orthorhombic Cr2SeSBr2 (Pmm2, #25) by r2SCAN+rVV10 -> formation energy -1.0 eV/atom
monoclinic cesium potassium uranium oxide (Cs2K8U5O20) (C2/m, #12) by r2SCAN+rVV10 -> density 5.50 g/cm³, energy above competing phases 8 meV/atom, cohesive energy 5.61 eV/atom
rhombohedral sodium hafnium tungsten oxide (Na2HfWO6) (R-3, #148) by HSE06 -> theoretical least direct gap 3.92 eV, density 6.98 g/cm³, energy above competing phases 45 meV/atom
CoSn-type PbRh by r²SCAN -> volume 21 Å³/atom [experiment: volume = 20.61 Å³/atom (diffraction)]
trigonal lanthanum magnesium copper antimonide (LaMgCuSb2) (P3m1, #156) by r²SCAN -> volume 27 Å³/atom
tetragonal potassium magnesium tin selenide (K2MgSnSe4) (I-42m, #121) by r2SCAN+rVV10 -> formation energy -1.2 eV/atom
rhombohedral tantalum rhenium oxide (TaReO6) (R3, #146) by PBEsol, of the electrons alone -> refractive index 2.634, birefringence 0.123
orthorhombic BaK3SbTe (Pmma, #51) by HSE06 -> theoretical least direct gap 1.06 eV
rock-salt NaH by rev-vdW-DF2 -> formation energy -0.3 eV/atom [experiment: formation enthalpy = -56 kJ/mol (298 K, calorimetry)]
Te4I3Cl (Pm) by optB86b-vdW -> formation energy -0.2 eV/atom
cubic sodium magnesium cobalt hydride (NaMgCoH6) (F-43m, #216) by r²SCAN -> formation energy -0.1 eV/atom
orthorhombic Bi2O5Te (Aem2, #39) by r2SCAN+rVV10 -> density 7.97 g/cm³, energy above competing phases -14 meV/atom, cohesive energy 4.06 eV/atom [experiment: density = 7.78 g/cm³ (smirnite, specific gravity)]
CaSiP2 (Fdd2) by r2SCAN+rVV10 -> formation energy -0.8 eV/atom
rhombohedral K3SbSeS3 (R3c, #161) by r2SCAN+rVV10 -> formation energy -1.1 eV/atom
hexagonal sodium chloride (NaCl) (P6_3/mmc, #194) by r²SCAN -> theoretical least direct gap 5.46 eV [experiment: NaCl (rock-salt, Fm-3m): band gap = 8.5 eV (approximate)]
tetragonal Li3AsSe4 (I-42m, #121) by r²SCAN -> hydrostatic piezoelectric coefficient 0.0 pC/N, largest piezoelectric shear coefficient 13.0 pC/N, largest coupling of a shear thickness vibration 1.4 %
LiMgGa (P-62m) by PBEsol -> volume 18 Å³/atom
tetragonal intermetallic Ca2MgCd2 (I4/mmm, #139) by r²SCAN -> magnetic moment 0.0 μB/atom
Cs2SiO2Te (Cmc21), temperature: 300 by Boltzmann equation in PET-MAD, on a structure that the potential relaxed and DFT didn't -> mean lattice thermal conductivity at 300 K by the Boltzmann equation in a learned potential 0.58 W/(m K), lattice thermal conductivity in its best direction at 300 K by the Boltzmann equation in a learned potential 0.87 W/(m K), lattice thermal conductivity in its worst direction at 300 K by the Boltzmann equation in a learned potential 0.39 W/(m K), ratio of the best direction's lattice thermal conductivity to the worst's at 300 K by the Boltzmann equation in a learned potential 2.23, mean lattice thermal conductivity with one isotope of each element at 300 K by the Boltzmann equation in a learned potential 0.58 W/(m K), mean width of the phonons, as a share of their frequency, at 300 K by the Boltzmann equation in a learned potential 6.2 %
α-TiNI (Pmmn) by r2SCAN+D4 -> density 4.96 g/cm³
tetragonal LuAsO4 (I4_1/amd, #141) by HSE06 -> theoretical least direct gap 6.02 eV
LaRuH3 (Pm-3m) by r²SCAN -> magnetic moment 0.0 μB/atom
trigonal zirconium niobium gallium carbide (ZrNbGaC) (P-3m1, #164) by PBE -> magnetic moment 0.0 μB/atom
rhombohedral magnesium manganese fluoride (MgMn2F6) (R3, #146) by PBE+U -> magnetic moment 0.0 μB/atom
hexagonal intermetallic LiMgSn (P6_3/mmc, #194) by r2SCAN+rVV10 -> density 4.02 g/cm³, energy above competing phases 183 meV/atom, cohesive energy 2.46 eV/atom, states at Fermi level 0.30 per eV per atom
RuOsAl2 (Fm-3m) by r²SCAN -> least plasma energy over polarisations 8.28 eV, share of sunlight that a flat surface absorbs 27 %, plasmonic quality −ε1/ε2 at 633 nm 3.57, reflectance at 633 nm 84 %, transmittance of daylight through a film 10 nm thick 73 %, contrast of the reflectance between polarisations at 633 nm 0 points
Ba2Ca(BO3)2 (C2/m) by r²SCAN -> volume 14 Å³/atom [experiment: volume = 13.76 Å³/atom (diffraction)]
orthorhombic calcium zirconium titanium oxide (Ca3Zr2TiO9) (Pnma, #62) by r²SCAN -> volume 12 Å³/atom
tetragonal molybdenum oxide (MoO3) (I4mm, #107) by r2SCAN+D4 -> hole mass in the lightest direction 1.04 mₑ, holes' distance to the next band at their edge 1.68 eV, mean hole mass within the layers 1.04 mₑ
tetragonal strontium chromium oxide (SrCrO3) (P4/mmm, #123), element: Cr by PBEsol+U+V (U and V by linear response) -> largest moment of an atom by PBEsol+U+V 1.70 μB
orthorhombic lithium hafnium nitride (LiHf2N3) (Immm, #71) by PBE, averaged at 300 K -> mean hole mass 0.845 mₑ
K2BaPt3P3 (P-6m2) by r²SCAN -> theoretical band gap 0.0 eV